Calculated properties

Q: What does PBEsol give for BInN2 [P-4m2] (remark: doubtful)?
A: The average ε_∞ is 8.510, the lattice thermal conductivity at 300 K, averaged over x, y and z is 38.43 W/(m·K), the κ_lat ⊥ c at 300 K is 41.19 W/(m·K), the mean κ_lat of the monoisotopic crystal at T = 300 K is 38.76 W/(m·K) and the directionally averaged long-wavelength refractive index is 2.917.

Task: estimate the PBEsol result for sodium arsenide [Pm-3m].
Answer: Poisson's ratio from the Hill-averaged bulk and shear moduli 0.301

Task: estimate the SevenNet-0 (machine-learned potential) result for K2O6RuTi [Fm-3m].
Answer: Voigt–Reuss–Hill shear modulus 80.22 GPa, E_VRH 207.8 GPa, elastic tensor component C11 275.2 GPa, elastic tensor component C12 116.1 GPa, elastic tensor component C44 80.67 GPa and Poisson's ratio from the Hill-averaged bulk and shear moduli 0.295

Task: estimate the DD-r2SCANH result for rhombohedral germanium telluride (-0.5% biaxial strain in the (0001) plane).
Answer: calculated E_g 0.65 eV
Measurements on unstrained GeTe (distorted rock salt, R3m) find a band gap of 0.6 eV.

Task: estimate the mBEEF result for Cd3HgSe4 [R3m].
Answer: mean atomic volume 29.4 Å³/atom

Q: What does r2SCAN give for copper indium diselenide [P-4m2]?
A: The elastic tensor component C44 is 32.04 GPa, the Poisson's ratio from the Hill-averaged bulk and shear moduli is 0.335, the v_L (polycrystal) is 4.022 km/s, the polycrystalline transverse sound velocity is 2.002 km/s and the Debye temperature from elastic constants is 230.0 K.
Experiment gives CuInSe2 (I-42d) a Poisson's ratio of 0.35 (polycrystal, 295 K, from pulse-echo speeds of sound) and a longitudinal speed of sound of 4.143 km/s (polycrystal, 295 K, ultrasonic pulse-echo). Experiment gives CuInSe2 (chalcopyrite, I-42d) a Debye temperature of 222 K (calorimetric, 0 K value, low-temperature specific heat). Experiment gives CuInSe2 (diamond-like, I-42d) a transverse speed of sound of 2.1 km/s (literature experiment).

Q: What does MACE-MPA-0 (machine-learned potential) give for Cu3In2 [P-3m1]?
A: The mean atomic volume is 17.3 Å³/atom.

Q: What does AM05 give for Ag3Pt [Pm-3m] (+3% uniaxial strain along [111]) (remark: doubtful)?
A: The average Fermi velocity is 8.931 10⁵ m/s.